F6PtTl2 in #225 by vdW-DF2 => theoretical bandgap energy 2.07 eV
MgGeAs2O8 in C2/m by r²SCAN+rVV10 => theoretical bandgap energy 2.77 eV
C4CdHgN4S4 in #82, uniaxial strain ε = -3% along [100] by DFT-HSE06 => theoretical bandgap energy 3.64 eV [expt.: unstrained C4CdHgN4S4 (I-4): band gap 3.27 eV]
In2TeSe in R3m by GW (G0W0 from r²SCAN) => theoretical bandgap energy 0.93 eV
In2S3Sb2Se3 in #160, lattice fixed to that of Bi2Sb2S3Se3 by DD-RSH-CAM => theoretical bandgap energy 1.25 eV
RuN2 in Pnnm, +4.5% uniaxial strain along [001] by DFT-HSE06 => theoretical bandgap energy 0.00 eV
Ga2LaNi2Sc in #164 by HISS+SOC => theoretical bandgap energy 0.00 eV
BaAg2HfSe4 in I222 by DFT-PBEsol => theoretical bandgap energy 0.61 eV
Mo3N4V in #187, +2.4% shear deformation between [0001] and [1-100] by DFT-HSE06 => theoretical bandgap energy 0.00 eV
Ga2In2STe3 in #156, (0001)-plane biaxial strain: -1.5% by HSE06+D3(BJ) => theoretical bandgap energy 1.12 eV
Mo4S2Se5Te in #156, lattice fixed to that of Ti4S2Se5Te by DFT-HSE06 => theoretical bandgap energy 0.00 eV
O2W in #160 by HISS => theoretical bandgap energy 1.87 eV